Calculated properties

Ca₂V₂O₇ [P2₁/c], temperature: 300
functional: Boltzmann equation in the hybrid HSE06
directionally averaged HSE06 κ_L at 300 K: 1.96 W/(m·K)
smallest eigenvalue of κ_lat (HSE06, phonon BTE, T = 300 K): 1.67 W/(m·K)
max-to-min anisotropy ratio of the phonon thermal conductivity at 300 K from HSE06 BTE calculations: 1.36
mean relative phonon linewidth at 300 K (BTE, HSE06): 3.51 %
fractional contribution of the wave-like channel to κ_ph at T = 300 K (BTE, HSE06 force constants): 27.39 %

ReAl₂Si [P4₂/mnm], temperature: 300
functional: Boltzmann equation in the hybrid HSE06
directionally averaged HSE06 κ_L at 300 K: 14.4 W/(m·K)
smallest eigenvalue of κ_lat (HSE06, phonon BTE, T = 300 K): 12.32 W/(m·K)
max-to-min anisotropy ratio of the phonon thermal conductivity at 300 K from HSE06 BTE calculations: 1.25
mean relative phonon linewidth at 300 K (BTE, HSE06): 0.74 %
fractional contribution of the wave-like channel to κ_ph at T = 300 K (BTE, HSE06 force constants): 1.51 %

Fe2VAl [Fm-3m], temperature: 300
functional: Boltzmann equation in the hybrid HSE06
directionally averaged HSE06 κ_L at 300 K: 104.8 W/(m·K)
smallest eigenvalue of κ_lat (HSE06, phonon BTE, T = 300 K): 104.75 W/(m·K)
max-to-min anisotropy ratio of the phonon thermal conductivity at 300 K from HSE06 BTE calculations: 1.00
mean relative phonon linewidth at 300 K (BTE, HSE06): 0.10 %
fractional contribution of the wave-like channel to κ_ph at T = 300 K (BTE, HSE06 force constants): 0.00 %
lab value: thermal conductivity 26 W/(m K) (polycrystal, 300 K, less the electrons' part, laser flash and 3-omega)

FeAl3O6 [R3], temperature: 300
functional: Boltzmann equation in the hybrid HSE06
remark: without scattering by spins
directionally averaged HSE06 κ_L at 300 K: 18.0 W/(m·K)
smallest eigenvalue of κ_lat (HSE06, phonon BTE, T = 300 K): 17.83 W/(m·K)
max-to-min anisotropy ratio of the phonon thermal conductivity at 300 K from HSE06 BTE calculations: 1.02

Ga₂Al₂GeO₈ [C2/m], temperature: 300
functional: Boltzmann equation in the hybrid HSE06
directionally averaged HSE06 κ_L at 300 K: 21.9 W/(m·K)
smallest eigenvalue of κ_lat (HSE06, phonon BTE, T = 300 K): 13.13 W/(m·K)
max-to-min anisotropy ratio of the phonon thermal conductivity at 300 K from HSE06 BTE calculations: 2.61
mean relative phonon linewidth at 300 K (BTE, HSE06): 1.00 %
fractional contribution of the wave-like channel to κ_ph at T = 300 K (BTE, HSE06 force constants): 1.67 %

Ni(ClO3)2 [P21], temperature: 300
functional: Boltzmann equation in the hybrid HSE06
remark: without scattering by spins
directionally averaged HSE06 κ_L at 300 K: 0.84 W/(m·K)
smallest eigenvalue of κ_lat (HSE06, phonon BTE, T = 300 K): 0.46 W/(m·K)
max-to-min anisotropy ratio of the phonon thermal conductivity at 300 K from HSE06 BTE calculations: 2.43

Al₂Ta₆O₁₁ [P3̄m1], temperature: 300
functional: Boltzmann equation in the hybrid HSE06
directionally averaged HSE06 κ_L at 300 K: 26.4 W/(m·K)
smallest eigenvalue of κ_lat (HSE06, phonon BTE, T = 300 K): 18.16 W/(m·K)
max-to-min anisotropy ratio of the phonon thermal conductivity at 300 K from HSE06 BTE calculations: 1.68
mean relative phonon linewidth at 300 K (BTE, HSE06): 0.74 %
fractional contribution of the wave-like channel to κ_ph at T = 300 K (BTE, HSE06 force constants): 0.85 %

InGa4N5 [I-4], temperature: 300
functional: Boltzmann equation in the hybrid HSE06
directionally averaged HSE06 κ_L at 300 K: 83.7 W/(m·K)
smallest eigenvalue of κ_lat (HSE06, phonon BTE, T = 300 K): 82.11 W/(m·K)
max-to-min anisotropy ratio of the phonon thermal conductivity at 300 K from HSE06 BTE calculations: 1.03
mean relative phonon linewidth at 300 K (BTE, HSE06): 0.22 %
fractional contribution of the wave-like channel to κ_ph at T = 300 K (BTE, HSE06 force constants): 0.13 %
lab value: InGa4N5 (alloy, P63mc): thermal conductivity 4.7 W/(m K) (film, doped, 125 nm, along c, 295 K, time-domain thermoreflectance)

Ta₂Pt₂InGa [P4̄m2], temperature: 300
functional: Boltzmann equation in the hybrid HSE06
directionally averaged HSE06 κ_L at 300 K: 18.1 W/(m·K)
smallest eigenvalue of κ_lat (HSE06, phonon BTE, T = 300 K): 17.03 W/(m·K)
max-to-min anisotropy ratio of the phonon thermal conductivity at 300 K from HSE06 BTE calculations: 1.10
mean relative phonon linewidth at 300 K (BTE, HSE06): 0.33 %
fractional contribution of the wave-like channel to κ_ph at T = 300 K (BTE, HSE06 force constants): 0.28 %

CuBe2AlS4 [I-4], temperature: 300
functional: Boltzmann equation in the hybrid HSE06
directionally averaged HSE06 κ_L at 300 K: 15.4 W/(m·K)
smallest eigenvalue of κ_lat (HSE06, phonon BTE, T = 300 K): 14.85 W/(m·K)
max-to-min anisotropy ratio of the phonon thermal conductivity at 300 K from HSE06 BTE calculations: 1.05
mean relative phonon linewidth at 300 K (BTE, HSE06): 0.97 %
fractional contribution of the wave-like channel to κ_ph at T = 300 K (BTE, HSE06 force constants): 0.76 %

CsTiWO₄(AsO₄) [P3], temperature: 300
functional: Boltzmann equation in the hybrid HSE06
directionally averaged HSE06 κ_L at 300 K: 0.83 W/(m·K)
smallest eigenvalue of κ_lat (HSE06, phonon BTE, T = 300 K): 0.41 W/(m·K)
max-to-min anisotropy ratio of the phonon thermal conductivity at 300 K from HSE06 BTE calculations: 2.50
mean relative phonon linewidth at 300 K (BTE, HSE06): 7.51 %
fractional contribution of the wave-like channel to κ_ph at T = 300 K (BTE, HSE06 force constants): 38.32 %

NiO(OH) [Pnma], temperature: 300
functional: Boltzmann equation in the hybrid HSE06
remark: without scattering by spins; metallic, and in good metals electrons carry most of the heat; the lattice part leaves out scattering by electrons, so may be too high
directionally averaged HSE06 κ_L at 300 K: 34.8 W/(m·K)
smallest eigenvalue of κ_lat (HSE06, phonon BTE, T = 300 K): 10.38 W/(m·K)
max-to-min anisotropy ratio of the phonon thermal conductivity at 300 K from HSE06 BTE calculations: 7.38